Calculated properties

Task: estimate the MACE-MPA-0 (machine-learned potential) result for WRu3O8 (space group Cmmm).
Answer: compression modulus 217 GPa

Task: estimate the GGA-PBE result for TiN (titanium nitride).
Answer: compression modulus 276 GPa
In the lab, it shows a bulk modulus of 270 GPa (polycrystal, 298 K).

Task: estimate the PBE+D3(BJ) result for InP (indium phosphide).
Answer: compression modulus 66 GPa
When it is measured, the bulk modulus is 71 GPa (cubic).

Q: What does GGA-PBEsol give for PtCu3 (space group Pm-3m)?
A: The compression modulus is 197 GPa.

Q: What does GGA-PBE give for half-Heusler LuNiBi (space group F-43m)?
A: The compression modulus is 83 GPa.

Q: What does SevenNet-l3i5 (machine-learned potential) give for RuPb2TaO6 (space group Fm-3m)?
A: The compression modulus is 177 GPa.

Q: What does r2SCAN+rVV10 give for MgCr2O4 (magnesium chromite) (space group Fd-3m) (under 5 GPa)?
A: The compression modulus is 221 GPa.
Experimentally, MgCr2O4 (Fd-3m) has a bulk modulus of 189.6 GPa (with its pressure derivative fixed at 4, by X-ray diffraction, on a single crystal).

Task: estimate the r²SCAN result for InAs (indium arsenide) (space group Pa-3).
Answer: compression modulus 56 GPa
When InAs (zincblende, F-43m) is measured, the bulk modulus is 60 GPa.